[GGA-PBEsol] Ca2TiO4 (space group Pbam) (remark: without LO-TO splitting): highest zone-center phonon frequency = 666 cm⁻¹
[PET-MAD-S 1.6 (machine-learned potential)] Ti2VSi2Ge (space group Cmmm): shear modulus (Hill average) = 33.59 GPa, Young's modulus (Hill average) = 92.89 GPa, Poisson's ratio (Hill average) = 0.383, longitudinal speed of sound in a polycrystal = 5.774 km/s, transverse speed of sound in a polycrystal = 2.515 km/s, elastic Debye temperature = 347.9 K
[PET-OMat-S (machine-learned potential)] Pb2Fe2OS2F2 (space group I4/mmm), P = 4 GPa: volume = 16.4 Å³ per atom
[GGA-PBEsol] La3As2P (space group P-3m1): formation energy = -1.54 eV per atom
[BLYP] ordered TiTa0.5Nb0.5N2 (space group I4/mmm): density of states within about 0.2 eV of the Fermi level = 0.493 states/eV per atom
[PBEsol+DMFT] FeCo2In3Ga (space group C2/m): computed band gap = 0.00 eV
[PET-OMat-S (machine-learned potential)] MgLaAlPb2 (space group P3m1): bulk modulus = 44 GPa
[r²SCAN] K2ScCl5 (space group P4/mmm) (remark: without LO-TO splitting): highest zone-center phonon frequency = 344 cm⁻¹
[SCAN+rVV10] ordered Al0.5Ga0.5Se0.5S0.5 (space group Pm) (remark: doubtful: the cell isn't fully relaxed): hole mass (harmonic mean over directions) = 0.471 m_e
[GGA-PBEsol] cubic perovskite LaAlO3: mean electronic relative permittivity = 4.870, long-wavelength refractive index (mean over directions) = 2.207, birefringence (extraordinary less ordinary index) = 0.000 [lab value: LaAlO3 (R-3c): refractive index 2 (single crystal, at 611 nm); LaAlO3 (perovskite, R-3c): electronic permittivity 4.51 (single crystal, FTIR reflectivity with factorized TO-LO fit)]
[r²SCAN] TiAu3 (space group Fmmm): volume = 17.0 Å³ per atom
[DFT-LDA] CsLiSe (space group P4/nmm): formation energy = -1.27 eV per atom